First-principles data

DFT-HSE06 run on trigonal MgCd₂S₃ (P3̄m1), (0001) plane strained biaxially by -1.5%, remaining dimensions unchanged finished: calculated smallest direct gap = 2.542 eV
DFT-HSE06 run on alpha-Mg₂C₃, shear strain of +4.5% between the [001] and [010] directions finished: calculated smallest direct gap = 3.525 eV
DFT-HSE06 run on cubic LiCaCoH₆ (F4̄3m), (110) biaxial strain, ε = -2% finished: calculated smallest direct gap = 4.497 eV
DFT-PBEsol run on trigonal InAl₃Sb₂P₂ (P3m1), uniaxially strained by +1.5% along [11̄00] (remark: doubtful: the gap is so narrow that the bands may be crossed or inverted) finished: calculated smallest direct gap = 0.034 eV
TASK run on Be3CdSe2Te2 (R3m) finished: calculated smallest direct gap = 2.878 eV
rVV10 run on 2H-WSe₂, (0001) plane strained biaxially by +4.5%, remaining dimensions unchanged finished: calculated smallest direct gap = 1.007 eV; vs experimental value: unstrained WSe2 (P63/mmc): smallest direct gap = 1.69 eV (0 K, reflectance of the A exciton)
DFT-HSE06 run on rhombohedral InAl₃N₄ (R3m), (0001) biaxial strain, ε = +2.4% finished: calculated smallest direct gap = 2.538 eV
WC run on NaAg2InCl6 (R3), -1.5% biaxial strain in the (0001) plane finished: calculated smallest direct gap = 1.482 eV
HISS+SOC run on tetragonal AuCuInGaTe₄ (I4̄) finished: calculated smallest direct gap = 0.879 eV, hole mass (harmonic mean over directions) = 0.139 m_e
DFT-r2SCAN run on bixbyite In2O3 (Ia-3) finished: calculated smallest direct gap = 1.658 eV; vs experimental value: optical gap = 3.7 eV
HISS run on monoclinic InGa₂BAs₃P (Cm) finished: calculated smallest direct gap = 1.079 eV
r2SCAN+rVV10 run on In2Ga3AlSb6 (P3m1) (remark: doubtful: the gap is so narrow that the bands may be crossed or inverted) finished: calculated smallest direct gap = 0.018 eV
DD-PBE0 run on PtS2Cl6 (P-1), at 8 GPa finished: calculated smallest direct gap = 2.962 eV
DFT-r2SCAN run on mazorite (Ba₃P₂O₈), shear strain of +4.5% between the [11̄00] and [112̄0] directions finished: calculated smallest direct gap = 5.949 eV
r2SCAN+rVV10 run on Ga2Al3P3As2 (R3m), +1% biaxial strain in the (0001) plane, other dimensions held finished: calculated smallest direct gap = 1.693 eV
GW (G0W0 from r2SCAN) run on SrZnAl2O5 (C2) finished: calculated smallest direct gap = 5.303 eV
r2SCAN+rVV10+SOC run on MgCd2ZnTe4 (R3m) finished: calculated smallest direct gap = 1.098 eV
HISS+SOC run on cubic Ba₂LuPO₆ (Fm3̄m), (001) plane strained biaxially by +1.6%, remaining dimensions unchanged finished: calculated smallest direct gap = 7.007 eV, energy relative to the unstrained cell = 8.169 meV/atom, mean in-plane stress, positive in tension = 6.324 GPa
HISS run on stannite-type Cu₂ZnSnSe₄, (110) biaxial strain, ε = +1% finished: calculated smallest direct gap = 1.144 eV, energy relative to the unstrained cell = 1.803 meV/atom, mean in-plane stress, positive in tension = 1.265 GPa; vs experimental value: unstrained Cu2ZnSnSe4 (kesterite, I-4): band gap = 1.0 eV (approximate value)
GLLB-SC run on tetragonal MgCd₂HgSe₄ (I4̄2m) finished: calculated smallest direct gap = 1.644 eV
DFT (LDA) run on Hf3N4 (C2/m), -2.25% biaxial strain in the (001) plane finished: calculated smallest direct gap = 0.751 eV; vs experimental value: unstrained Hf3N4 (cubic Th3P4 type, I-43d): band gap = 1.8 eV (nearly direct; spectroscopy combined with theory, soft X-ray spectroscopy)
DD-RSH-CAM run on rhombohedral BaAlGaB₂O₇ (R3), uniaxially strained by +1.2% along [112̄0] finished: calculated smallest direct gap = 8.904 eV
evGW@r2SCAN run on PtO2 (P63mc), +2% biaxial strain in the (0001) plane finished: calculated smallest direct gap = 3.541 eV
DFT-HSE06 run on NaLi2Zr3Rh3Sn3 (Imm2), at 6 GPa finished: calculated smallest direct gap = 1.881 eV